First-principles data

Task: estimate the HSE result for SrWS4 [I41/a].
Answer: average volume per atom 26.6 A^3/atom

Q: What does r²SCAN give for ZnHfN2 [P3m1] (at 15 GPa)?
A: The average volume per atom is 11.3 A^3/atom.

Q: What does r²SCAN give for Mo1 Si4 Ti1 [No. 12]?
A: The average volume per atom is 13.7 A^3/atom.

Q: What does PET-OMat-S (machine-learned potential) give for Ge1 Si2 Sn1 [No. 156] ((10-10) in-plane biaxial strain of -1%)?
A: The average volume per atom is 24.4 A^3/atom.

Q: What does MACE-MPA-0 (machine-learned potential) give for Ni2 Si2 Yb1 [No. 139] ((100) in-plane biaxial strain of -1.5%)?
A: The average volume per atom is 14.9 A^3/atom.

Q: What does PET-OMat-S (machine-learned potential) give for MgPt2In [I4/mmm]?
A: The average volume per atom is 16.9 A^3/atom.

Task: estimate the LDA result for Cs1 F6 Li1 Ti1 [No. 149].
Answer: average volume per atom 15.8 A^3/atom
In experiments on Cs1 F6 Li1 Ti1 (Pbcn), the volume is 15.73 Å³/atom (295 K, diffraction).

Task: estimate the GGA-PBEsol result for Ba1 Ge1 Ir1 [No. 129].
Answer: average volume per atom 27.4 A^3/atom

Q: What does SevenNet-0+D3(BJ) (machine-learned potential) give for Ag1 Au1 Br4 [No. 15]?
A: The average volume per atom is 27.3 A^3/atom.

Q: What does GGA-PBEsol give for C1 Hf1 N1 Zr1 [No. 109]?
A: The average volume per atom is 12.0 A^3/atom.

Q: What does PET-MAD-S 1.6 (machine-learned potential) give for Ba1 Ga2 Pd2 Y1 [No. 164]?
A: The average volume per atom is 23.4 A^3/atom.

Task: estimate the GGA-PBEsol result for O3 Sn1 Sr1 [No. 167].
Answer: average volume per atom 13.2 A^3/atom
Experimentally, O3 Sn1 Sr1 (Pnma) has a volume of 13.07 Å³/atom (diffraction).

Task: estimate the HSE result for half-Heusler ScAuSn [No. 216] (pressure: 2 GPa).
Answer: average volume per atom 22.1 A^3/atom
As measured, ScAuSn (F-43m) at ambient pressure has a volume of 22.04 Å³/atom (diffraction).

Task: estimate the PET-MAD-S 1.6 (machine-learned potential) result for Cu6 Se8 Sn1 W1 [No. 216].
Answer: average volume per atom 22.5 A^3/atom

Task: estimate the rVV10 result for KTaO3 [Pm-3m].
Answer: average volume per atom 13.0 A^3/atom
Experimentally, KTaO3 (Pm-3m) has a volume of 12.69 Å³/atom (298 K, diffraction).

Q: What does HISS give for Cu1 In1 Mg1 Te3 [No. 8]?
A: The average volume per atom is 31.3 A^3/atom.